Computed values

At the PET-OMat-S (machine-learned potential) level, NiNbS4 (P-6m2) (remark: doubtful: it includes the strain energy of another functional's geometry) shows a formation enthalpy of -0.5 eV atom⁻¹.

At the r²SCAN level, ScIn2AlO6 (P-6m2) (on the lattice of ScGa2AlO6) shows an average nearest-neighbor distance of 1.930 Å and an average In-site bond length (6 nearest neighbors) of 2.123 Å.

At the rSCAN level, TiNiSi4 (Amm2) shows an average DOS within approximately ±0.2 eV of the Fermi level of 0.510 states/eV per atom.

According to RPBE, a two-dimensional structure of BiOCl has an EA of 4.8 eV.

According to PET-OMat-S (machine-learned potential), trigonal Al2InP2As (P3m1) has a Hill shear modulus of 37.60 GPa, a modulus of elasticity (Hill average) of 95.33 GPa, an elastic stiffness coefficient c11 of 124.7 GPa, an elastic stiffness coefficient c12 of 42.93 GPa, an elastic stiffness coefficient c13 of 36.05 GPa and an elastic stiffness coefficient c33 of 135.8 GPa.

According to r2SCAN+D3(BJ), hexagonal HgO has a density of 11.09 g/cm^3, an average nearest-neighbor distance of 2.063 Å, a cell parameter a of 3.585 Å, a c-axis lattice parameter of 8.744 Å and a shortest interatomic distance involving Hg of 2.063 Å. As measured, it has a density of 11.14 g/cm³ (trigonal) and a = 3.577, c = 8.681 Å (trigonal).

At the LDA level, hexagonal TiSiC2 (P63mc) shows a wavenumber of the lowest-lying optical phonon at the Brillouin zone centre (negative if imaginary) of 105.9 cm⁻¹.

At the r²SCAN level, monoclinic VHfO4 (Pc) (alternating spin-up and spin-down (001) planes) shows a largest local magnetic moment (spin contribution) of 0.713 μ_B.

According to r2SCANh, tetragonal Ti2LaKO6 (P4/mmm) has a calculated band-gap energy of 3.1 eV.

According to PBEsol, hexagonal Pb3Pd8Si (P-6m2) (pressurized to 8 GPa) has an average DOS within approximately ±0.4 eV of the Fermi level of 0.426 states/eV per atom.

According to PBEsol, orthorhombic NbHf2TiO8 (Cmmm) (under biaxial strain of +0.8% in the (001) plane) has a net magnetization of 0.1 μB/atom.

At the PBE level, tetragonal ZrCaO3 (P4mm) (remark: doubtful: the cell is unstable against strain in DFT) shows an elastic stiffness coefficient c11 of 222.4 GPa, an elastic stiffness coefficient c12 of 57.05 GPa, an elastic stiffness coefficient c13 of 83.70 GPa, an elastic stiffness coefficient c33 of 94.61 GPa and an elastic stiffness coefficient c44 of -15.38 GPa.

At the AM05 level, tetragonal AlRuLa2O6 (P4/mmm) (pressurized to 4 GPa) shows an average DOS within approximately ±0.2 eV of the Fermi level of 0.276 states/eV per atom.

According to PET-MAD-S 1.6+D3(BJ) (machine-learned potential), rhombohedral Ga5P3As2 (R3m) (+2.4% biaxial strain in (0001), no Poisson relaxation) has an elastic strain energy of 13.26 meV per atom and an average in-plane stress (tensile positive) of 4.025 GPa.

According to PBE, Ti2MnFe (P4/mmm) (+0.75% biaxial strain in the (001) plane) has a cell parameter a of 2.989 Å, a c-axis lattice parameter of 5.922 Å, a density of 6.480 g/cm^3, an average nearest-neighbor distance of 2.581 Å, a shortest Fe–neighbor distance in the first coordination shell of 2.581 Å and a first-shell Fe bond distance (max.) of 2.581 Å.

At the PBE+D3(BJ) level, simple cubic As shows an average DOS within approximately ±0.4 eV of the Fermi level of 0.417 states/eV per atom, a Hill shear modulus of 41.94 GPa, a modulus of elasticity (Hill average) of 108.2 GPa, an elastic stiffness coefficient c11 of 197.4 GPa, an elastic stiffness coefficient c12 of 30.14 GPa and an elastic stiffness coefficient c44 of 25.39 GPa. In the lab, As (R-3m) shows a Young's modulus of 75.8 GPa.

At the PBEsol level, trigonal ZnMgO2 (P3m1) (pressurized to 1.5 GPa) shows a relative volume change of -1.091 %.

At the r²SCAN level, monoclinic AlGa2Sc3N6 (Cm) (pressurized to 4 GPa) shows a m_h* (harmonic average over directions) of 0.615 m_0.

At the PBE level, rhombohedral GaBiO3 (R-3c) (same cell size and shape as InGaO3) shows a wavenumber of the lowest-lying optical phonon at the Brillouin zone centre (negative if imaginary) of -137.1 cm⁻¹.

According to PBE, antiperovskite Fe3RhN (Pm-3m) (remark: doubtful) has an average DOS within approximately ±0.2 eV of the Fermi level of 0.795 states/eV per atom and a spin polarisation near the Fermi level of -52.10 %.

According to LDA, monoclinic MoWS2Se2 (Cm) has a calculated band-gap energy of 0.7 eV. As measured, MoWS2Se2 (alloy, P63/mmc) has an optical gap of 1.74 eV (nanostructure, UV-Vis absorbance).

At the optB88-vdW level, Tl2As2SnS6 (P-3) shows a calculated band-gap energy of 0.8 eV. Experimentally, Tl2As2SnS6 (P-3) has a band gap of 1.68 eV (powder, diffuse reflectance).

At the r²SCAN level, AuAg12In3 (Pmmm) (-0.8% uniaxial strain along [010]) shows a V/N of 18 Å³/atom.

According to r2SCAN+rVV10, SnSiC2 (P-4m2) has a formation enthalpy of 0.3 eV atom⁻¹.

At the PET-OMat-S (machine-learned potential) level, B82 InNi2 (pressurized to 4 GPa) shows a V/N of 14 Å³/atom. In the lab, InNi2 (P63/mmc) at ambient pressure shows a volume of 13.56 Å³/atom (diffraction).

According to PBEsol, monoclinic W7Ta (P2/m) has a shortest Ta–neighbor distance in the first coordination shell of 2.740 Å and a first-shell Ta bond distance (max.) of 2.764 Å.

At the PET-OMAD-S (machine-learned potential) level, A15 GaNb3 (uniaxial [001] strain of +1.5%) shows a V/N of 17 Å³/atom. When unstrained GaNb3 (Pm-3n) is measured, the volume is 17.21 Å³/atom (diffraction).

According to PBE, tetragonal Zr2CN (P4/mmm) (ordered, space group P4/mmm, 67% unlike pairs) has a V/N of 13 Å³/atom.

According to r²SCAN, rhombohedral Nb5CN4 (R-3m) (pressurized to 3 GPa) has a relative volume change of -0.942 %.

At the PET-OMat-S (machine-learned potential) level, orthorhombic TaFePb2O6 (Pmm2) (remark: not the ground state) shows a wavenumber of the lowest-lying optical phonon at the Brillouin zone centre (negative if imaginary) of -31.44 cm⁻¹.

According to PBE, monoclinic RhSi (P21/c) (-2.25% biaxial strain in (001), no Poisson relaxation) has an average nearest-neighbor distance of 2.388 Å, a shortest Rh–neighbor distance in the first coordination shell of 2.388 Å and a first-shell Rh bond distance (max.) of 2.981 Å.

According to HSE06@PBE, rhombohedral ZnCdSi2S6 (R3) has a calculated band-gap energy of 2.4 eV.